Calculated properties

monoclinic tantalum pentoxide (space group Cm), +1.6% uniaxial strain along [001] / DFT (PBE) / atomic volume: 13.3 Å³/atom; vs expt.: unstrained Ta2O5 (Pmmm): volume 12.73 Å³/atom (diffraction)
monoclinic MoW₂S₅Se (space group Cm) / PET-MAD-S 1.6+D3(BJ) (machine-learned potential) / Voigt–Reuss–Hill shear modulus: 39.64 GPa / Young's modulus (Voigt–Reuss–Hill average): 97.55 GPa / Poisson's ratio νH in the Hill approximation: 0.231
orthorhombic MoWN₂ (space group Pmma), +2.4% biaxial strain in the (010) plane / DFT (PBE) (remark: doubtful: the k-mesh, or the interpolation on it, may be too coarse) / density of states within about 0.2 eV of the Fermi energy: 0.495 states/eV per atom
orthorhombic BST50 (space group Pmm2) / vdW-DF-C09 / theoretical energy band gap: 2.13 eV; vs expt.: Ba0.5Sr0.5TiO3 (alloy, Pm-3m): optical gap 3.05 eV (film, spin-coated at 5500 rpm on Si, annealed at 850 C, Tauc plot from reflectance)
LiCo3Fe3Ge4 (space group R3m) / DFT (PBE) / atomic volume: 12.6 Å³/atom
gamma-triphosphorus pentanitride, -1.2% uniaxial strain along [001] / DFT (PBEsol) / theoretical Eg (direct): 3.159 eV
W3Mo (space group P2/m), +1.5% uniaxial strain along [100] / WC / theoretical energy band gap: 0.00 eV
SnZrS₄, 2D slab / DFT (r2SCAN) / IP: 6.86 eV
tetragonal ZnHg₄Se₅ (space group I4̄m2) / Stillinger-Weber (force field) / C44: 22.68 GPa
tetragonal scandium niobate (space group P4̄m2) / DFT (PBEsol) (remark: without LO-TO splitting) / maximum zone-center phonon frequency (no LO-TO splitting): 658 cm⁻¹
monoclinic MgGeSn₂N₄ (space group C2) / DFT (PBE) / me*: 0.46 mₑ
Pb2SbI (space group P3m1) / GW (G0W0@PBE) / theoretical energy band gap: 0.47 eV
Ga5P3As2 (space group R3m), -3% uniaxial strain along [1-100] / DFT (PBE) (remark: doubtful) / me*: 0.17 mₑ
orthorhombic GaNaK₂As₂ (space group Ibam), -1% biaxial strain in the (001) plane / DFT (PBEsol) / theoretical energy band gap: 0.94 eV
tetragonal Co₃Rh₃MoTi (space group P4mm) / DFT (PBE) / density of states within about 0.2 eV of the Fermi energy: 0.804 states/eV per atom
cubic SnHfPb₂O₆ (space group Fm3̄m), at 4.5 GPa / DFT (PBE) / atomic volume: 13.8 Å³/atom
NiRu (space group P4/mmm) / SevenNet-0 (machine-learned potential) / atomic volume: 12.5 Å³/atom
HfO2 (space group P42/nmc), -1% uniaxial strain along [001] / DFT (PBE) / strain energy Es: 1.214 meV/atom / σ (uniaxial, tension positive): -2.863 GPa
ramsdellite MnO2 (space group Pnma) / LDA+U / largest local spin magnetic moment μ_spin: 2.593 μ_B; vs expt.: MnO2 (rutile, P42/mnm): ordered moment 2.34 μB (for Mn, neutron scattering)
W8CoNiSi2 (space group P422) / MACE-MPA-0 (machine-learned potential) / bulk elastic modulus: 319 GPa
tetragonal In₅P₃As₂ (space group I4̄m2) / DFT (LDA) / C44: 41.43 GPa / Poisson's ratio νH in the Hill approximation: 0.294 / empirical Vickers hardness estimate: 4.746 GPa / speed of sound (longitudinal, polycrystalline): 4.542 km s⁻¹ / speed of sound (shear waves, polycrystal): 2.453 km s⁻¹ / θD from the mean sound velocity: 275.2 K
orthorhombic Sn₂Zn₃Pt₃ (space group Pmm2), +2% biaxial strain in the (010) plane / DFT (PBE) (remark: doubtful) / strain energy Es: 6.103 meV/atom
rhombohedral Ni₃La (space group R3̄m), +1% biaxial strain in the (0001) plane / CHGNet 0.3.0 (machine-learned potential) / atomic volume: 15.5 Å³/atom; vs expt.: unstrained Ni3La (R-3m): volume 15.56 Å³/atom (diffraction)
rhombohedral PbCdP₂ (space group R3m) / PET-MAD-S 1.6 (machine-learned potential) / formation energy per atom: 0.05 eV/atom